{"formula": "CuCd2GaS4", "sg": "I-4", "xc": "r2SCAN", "remark": "doubtful: two programs disagree under PBEsol", "cell volume per atom [Å^3/atom]": 21.7}
{"formula": "Zn2GaAl", "sg": "C2/m", "case": "at 16 GPa", "xc": "r2SCAN", "cell volume per atom [Å^3/atom]": 13.5}
{"formula": "beta-TiAl2O5", "sg": "Cmcm, No. 63", "case": "uniaxial strain ∥ [010]: +1.2%", "xc": "r2SCAN", "cell volume per atom [Å^3/atom]": 10.2}
{"formula": "AlIn2PTe3", "sg": "Cm, No. 8", "xc": "HSE06", "cell volume per atom [Å^3/atom]": 31.1}
{"formula": "WLiRbO4", "sg": "I-4, No. 82", "case": "uniaxial strain ∥ [001]: -3.6%", "xc": "LDA", "cell volume per atom [Å^3/atom]": 16.7}
{"formula": "Sn2CdBeSbAs3", "sg": "Cm, No. 8", "xc": "SG4", "cell volume per atom [Å^3/atom]": 25.9}
{"formula": "TeS2", "sg": "P41212, No. 92", "xc": "PET-MAD-S 1.6 (machine-learned potential)", "cell volume per atom [Å^3/atom]": 27.1}
{"formula": "BaLa2Pt", "sg": "R3m", "xc": "HSE06", "cell volume per atom [Å^3/atom]": 42.1}
{"formula": "Hf2SiP3", "sg": "P-4m2, No. 115", "xc": "r2SCAN", "cell volume per atom [Å^3/atom]": 16.4}
{"formula": "NiCoMg4O6", "sg": "C2/m, No. 12", "xc": "HSE06", "cell volume per atom [Å^3/atom]": 9.3}
{"formula": "Cu5MoNbTi", "sg": "P4/mmm, No. 123", "xc": "PBEsol", "cell volume per atom [Å^3/atom]": 13.2}
{"formula": "LiKTe", "sg": "Pnma, No. 62", "xc": "CAM-B3LYP", "cell volume per atom [Å^3/atom]": 29.5, "measured": "LiKTe (P4/nmm): volume = 30.12 Å³/atom (diffraction)"}
{"formula": "In2Ti6N", "sg": "P-3m1, No. 164", "xc": "HSE06", "cell volume per atom [Å^3/atom]": 16.1}
{"formula": "full-Heusler AuBa2Sb", "xc": "r2SCAN", "cell volume per atom [Å^3/atom]": 35.3}
{"formula": "Ga2InAuBa", "sg": "Imm2, No. 44", "xc": "vdW-DF-cx", "cell volume per atom [Å^3/atom]": 24.3}
{"formula": "ordered Mg0.25Cd0.75F2", "sg": "Immm, No. 71", "xc": "LDA", "cell volume per atom [Å^3/atom]": 13.8}